Calculated properties

compound	symmetry	system	functional	calculated VBM–CBM gap [eV]	measured
Al₂NP	P3m1	(112̄0) slab, 3.5 Å thick film	PBE	2.63	-
TaN	-	(11-20) film, about 10 Å thick	PBE	0.00	-
ordered Cd₀.₅Zn₀.₅S	R3m	-	LDA	1.13	-
SnHfLaNaO₆	I4̄	-	LDA	3.98	-
ordered Ga₀.₇₅Al₀.₂₅As	P3m1	(112̄0) slab, 8.0 Å thick film	HSE06@PBE	2.09	Ga0.75Al0.25As (alloy, F-43m): band gap = 1.81 eV (film, 300 K, direct, reflectivity)
WTiGe₂Si₂	F222	-	r2SCAN+D3(BJ)-ATM	0.00	-
wurtzite zinc telluride	-	(101̄0) slab, 14.8 Å thick film	HSE06@PBE	2.48	ZnTe (P63mc): band gap = 2.3 eV (nanostructure, micro-photoluminescence of single nanowires at room temperature)
ordered RuGe₀.₅Si₀.₅	-	(100)-oriented film, ~10 Å thick	HSEsol	0.00	-
diamond cubic silicon	-	(001) slab, hydrogen-terminated film, 4.1 Å thick	PBE	2.31	bulk Si (diamond structure, Fd-3m): band gap = 1.12 eV
CsGeI3	R3m	-	LDA+SOC	0.78	band gap = 1.6 eV
MgO (magnesium oxide)	Fm3̄m	-	PBE	5.13	band gap = 7.7 eV (approximate)
Al₂ScLaO₆	Imm2	-	HSE06	5.52	-